Calculated properties

Crystal, Symmetry, Case, Method, Remark, "Computed direct gap Eg,dir [eV]", measured
Ge2SiH, -, sheet, HSE06, -, 1.651, -
Ag2PAs2Br, Pmn21, "(100) surface, 7.4 Å film", PBE, "doubtful: the cells may differ in a second way, such as a distortion that only some of them made, so their differences needn't come from the stated change", 1.197, -
trigonal ordered In0.5Ga0.5Se, "P-3m1, No. 164", -, HSE06@PBE, -, 1.077, -
beta-Sn3N4, P63/m, "(0001) surface, 5.2 Å film", HSEsol, -, 1.111, "bulk Sn3N4 (Fd-3m): band gap = 1.6 eV (powder, soft X-ray absorption and emission spectroscopy)"
monoclinic Sb2S3 (antimony(III) sulfide), "C2/m, No. 12", "sheet, layer number N = 1", PBEsol+D3(BJ), -, 1.300, "bulk Sb2S3 (Pnma): smallest direct gap = 1.72 eV (single crystal, direct, optical absorption)"
orthorhombic ordered GaP0.4As0.6, "Imm2, No. 44", -, HSE06@PBE, -, 1.797, "GaP0.4As0.6 (alloy, F-43m): band gap = 1.91 eV (300 K)"
LiNbS3, R3c, "(11-20) surface, 6.3 Å film", LDA, -, 1.109, -
WZ aluminium arsenide(10-10) slab, -, 10.4-Å-thick slab, PBEsol+D3(BJ), -, 1.650, "bulk AlAs (zinc blende, F-43m): smallest direct gap = 3.03 eV (300 K)"
monoclinic ordered Sn0.5Ge0.5Te(010) slab, "Cm, No. 8", 6.4-Å-thick slab, HSE06, -, 0.841, -
orthorhombic MgGeN2, Pna21, "(100) surface, 8.3 Å film", HSE06@PBE, -, 2.490, "MgGeN2 (Pna21): band gap = 4.28 eV (film, optical transmittance)"
HfZrO4, I41/a, "(110) surface, 3.6 Å film", PBE0@PBE, -, 6.364, -
monoclinic ZrSnS4, "P2/m, No. 10", "sheet, layer count 4", HSE06, -, 1.669, -